With WC, we obtain for silver aluminum gallium sulfide (Ag2AlGaS4) [I-4] a volume of 21.2 Å³/atom.
With PET-OMat-S (machine-learned potential), we obtain for beryllium telluride [F-43m] (ε_[110] = -1.5%, uniaxial) a volume of 22.5 Å³/atom.
Calculations on scandium monotelluride [P63/mmc] (biaxial ε∥ = +0.8%, (0001) plane) with PET-OMat-S (machine-learned potential) yield a volume of 25.8 Å³/atom. As measured, unstrained ScTe (P63/mmc) has a volume of 24.71 Å³/atom (293 K, diffraction).
With r2SCAN+D3(BJ)+SOC, we obtain for Ti2TaMo3 [P3m1] a volume of 15.9 Å³/atom.
With Stillinger-Weber (force field), we obtain for cadmium mercury zinc sulfide (CdHg2ZnS4) [Cm] a volume of 23.6 Å³/atom.
With GGA-PBEsol, we obtain for cesium magnesium phosphide (CsMg4P3) [P4/mmm] a volume of 24.6 Å³/atom.
With r²SCAN, we obtain for HfSiC2 [P63mc] (under 2.5 GPa) a volume of 12.9 Å³/atom.
With r²SCAN, we obtain for cesium potassium gold selenide (CsKAu2Se2) [Amm2] a volume of 34.1 Å³/atom.
With TM, we obtain for intermetallic YZrLi2 [Fm-3m] a volume of 21.6 Å³/atom.
With LAK, we obtain for indium gallium aluminum nitride (InGa4AlN6) [P3m1] a volume of 12.3 Å³/atom.
Calculations on Cu2CdSnS2TeSe [P1] with r²SCAN yield a volume of 24.1 Å³/atom.
Calculations on MoSi2C3 [P3m1] with PET-OMat-S (machine-learned potential) yield a volume of 11.2 Å³/atom.
Calculations on dinickel boride [P63/mmc] with GGA-PBEsol yield a volume of 9.0 Å³/atom. Experiment gives Ni2B (I4/mcm) a volume of 8.82 Å³/atom (diffraction).
Calculations on PtNi4 [I4/m] with r²SCAN yield a volume of 11.6 Å³/atom.
With rMS-RPBEl, we obtain for MgAg2SnSe4 [I-42m] (+0.5% biaxial strain in the (100) plane) a volume of 28.2 Å³/atom.
Calculations on intermetallic ScMo5 [C2/m] (biaxial ε∥ = +0.75%, (001) plane) with r²SCAN yield a volume of 16.4 Å³/atom.